Crystal; Symmetry; Case; expt.; Theory; Remark; Result
In3BN4; Imm2; -; -; HSE06; -; computed min. direct gap 0.936 eV
CdBa₂N₂; I4/mmm; -0.5% uniaxial strain along [110]; -; HSE06@PBE; -; computed min. direct gap 1.181 eV
CaZnOTe; P63mc; on the lattice of SrZnOTe; -; DD-r2SCANH; -; computed min. direct gap 2.950 eV
Cd₃Mg₂SSe₄; Imm2; -; -; DD-r2SCANH; -; computed min. direct gap 2.825 eV
YBrClI; P1̄; -0.5% uniaxial strain along [010]; -; RS-DDH; -; computed min. direct gap 4.189 eV
Ba2TiSnO6; Pmm2; -; -; r²SCAN; -; computed min. direct gap 3.154 eV
Al2SSe2; Cc; -; -; HSE06; -; "computed min. direct gap 3.719 eV; reciprocal of the direction-averaged inverse hole effective mass 1.468 m_0"
MnAlB; C2/m; +2.4% biaxial strain in the (001) plane; -; HISS; -; "computed min. direct gap 1.077 eV; energy difference ΔE with respect to the unstrained lattice 14.31 meV atom⁻¹; average in-plane stress (tensile positive) 9.224 GPa"
C₂₆H₂₀N₂O₄Te₄; C2/c; -; -; rev-vdW-DF2; -; computed min. direct gap 0.901 eV
BiInSnTe₄; -; ultrathin sheet; -; HSEsol; -; computed min. direct gap 1.020 eV
ZnPb₄S₅; I4; -; -; LAK; doubtful: the cell isn't fully relaxed; computed min. direct gap 1.994 eV
InC₄O₂F₂; P1̄; -; -; HSE06; -; computed min. direct gap 1.948 eV
rhombohedral aluminum carbide; -; +3.6% shear strain between [1-100] and [11-20]; -; LC-ωPBE; -; computed min. direct gap 7.917 eV
Ga₂Sc₃Lu₂N₇; I4mm; -; -; HSE06; -; computed min. direct gap 1.054 eV
ZnCdMg₃SeTe₄; Cm; -; -; HSE06; -; computed min. direct gap 2.231 eV
Zn₄CdMgO₆; P3m1; -; -; PBEsol; -; computed min. direct gap 0.265 eV
SnHf₃Ba₄O₁₂; P4/mmm; -; -; HSE06; -; computed min. direct gap 4.645 eV
NaCl-type gallium nitride; -; +1.5% biaxial strain in the (110) plane, other dimensions held; unstrained GaN (wurtzite, P63mc): band gap 3.5 eV; N12; -; computed min. direct gap 2.427 eV
MgBe3Ge4P8; C2; -2.25% biaxial strain in the (001) plane; -; HSE06; -; "computed min. direct gap 1.463 eV; reciprocal of the direction-averaged inverse hole effective mass 0.315 m_0; average in-plane stress (tensile positive) -4.554 GPa"
2H delafossite cuprous aluminate; -; +1.6% uniaxial strain along [11-20]; -; HSE06; -; "computed min. direct gap 3.979 eV; energy difference ΔE with respect to the unstrained lattice 2.089 meV atom⁻¹; axial stress under uniaxial loading (tensile positive) 4.256 GPa"
C₅H₄N₂O₂; P2₁/m; -; -; mBJ; -; computed min. direct gap 4.053 eV
GeCl₃; R3̄; at 3 GPa; -; PBEsol0; -; "computed min. direct gap 5.739 eV; median photon energy hν for optical transitions 10.95 eV"
CH₇F₅N₆O₂S; P1̄; -; -; RS-DDH; -; computed min. direct gap 7.440 eV
Sb₄As₂TeS₃; Cm; -; -; HSE06+D3; -; computed min. direct gap 0.616 eV